Simulation summary

Calculations on beta-TeO3 with SOGGA11-X yield a calculated energy gap of 5.1 eV. In the lab, it shows an optical gap of 3.1 eV (at an unstated temperature, by diffuse reflectance).

With GW (G0W0@r2SCAN), we obtain for GeSiC2 [P-4m2] (at 2 GPa) a calculated energy gap of 2.4 eV.

With HSE06@PBE, we obtain for MgZnO2 [R3m] (+1% biaxial strain in the (0001) plane) a calculated energy gap of 3.4 eV. In the lab, Mg0.5Zn0.5O (alloy) shows a band gap of 4.5 eV (film).

Calculations on CaIn2O4 [Fd-3m] (-1.2% biaxial strain in the (001) plane) with DD-RSH-CAM yield a calculated energy gap of 5.0 eV. As measured, unstrained CaIn2O4 (orthorhombic, Pnma) has a band gap of 3.88 eV (powder, diffuse reflectance).

With DFT (r2SCAN), we obtain for monoclinic KAg2SbSe3S [#8] (remark: doubtful: it relaxed to a cell whose proportions differ from the given one's by over 8%) a calculated energy gap of 0.4 eV.

Calculations on monoclinic TiMo5 [#12] with DFT (r2SCAN) yield a calculated energy gap of 0.0 eV.

Calculations on orthorhombic Sr2Pd2Ag [#71] (+0.75% shear strain between [010] and [100]) with HSE03 yield a calculated energy gap of 0.0 eV.

With hybrid DFT (HSE06), we obtain for trigonal Zn3STe2 [#156] a calculated energy gap of 1.4 eV.

Calculations on cubic Co7Ge [#225] with hybrid DFT (HSE06) yield a calculated energy gap of 0.0 eV.

Calculations on monoclinic CoZnSi [#11] (on the lattice of CoAlSi) with HISS yield a calculated energy gap of 0.0 eV.

With BEEF-vdW, we obtain for CuNbVO6 [P1] a calculated energy gap of 0.8 eV.

With SCAN, we obtain for tetragonal PbBiO2Br [#107] a calculated energy gap of 2.0 eV. In experiments on PbBiO2Br (anti-ThCr2Si2 type), the band gap is 2.47 eV.

Calculations on hexagonal HfZrCSe [#187] (on the lattice of HfZrCS) with hybrid DFT (HSE06) yield a calculated energy gap of 0.0 eV.

Calculations on CuBS2 [I-42d] (-1% uniaxial strain along [110]) with DFT (PBEsol) yield a calculated energy gap of 1.7 eV. Measurements on unstrained CuBS2 (I-42d) find a band gap of 3.61 eV (powder, UV-Vis diffuse reflectance).

Calculations on monoclinic Li2CdSnTe3Se [#8] with HISS+SOC yield a calculated energy gap of 1.6 eV.

With SCAN0, we obtain for trigonal Pb2H2O2ClBr [#156] a calculated energy gap of 5.0 eV.

With RS-DDH, we obtain for orthorhombic ScIn2AlN4 [#65] (at 4.5 GPa) a calculated energy gap of 2.2 eV.

With M05, we obtain for monoclinic ordered In0.5Ga0.5Sb [#8] a calculated energy gap of 0.9 eV. Experimentally, In0.5Ga0.5Sb (alloy, F-43m) has a band gap of 0.43 eV.

With hybrid DFT (HSE06), we obtain for orthorhombic Cd2ZnS2Te [#44] a calculated energy gap of 1.4 eV.

With hybrid DFT (HSE06), we obtain for tetragonal LiY2AuO2Te2 [#115] a calculated energy gap of 1.4 eV.

With DFT (PBEsol), we obtain for AgNO3 [R-3c] a calculated energy gap of 1.5 eV.

With HSE12s, we obtain for LaNiGe [I41md] a calculated energy gap of 0.0 eV.

Calculations on tetragonal AgAlTe2 [#115] with B1WC yield a calculated energy gap of 1.5 eV. In the lab, AgAlTe2 (chalcopyrite, I-42d) shows a band gap of 2.27 eV (300 K).

Calculations on orthorhombic Fr4BiAsN4 [#42] with DFT (r2SCAN) (remark: doubtful: the gap is so narrow that the bands may be crossed or inverted) yield a calculated energy gap of 0.1 eV.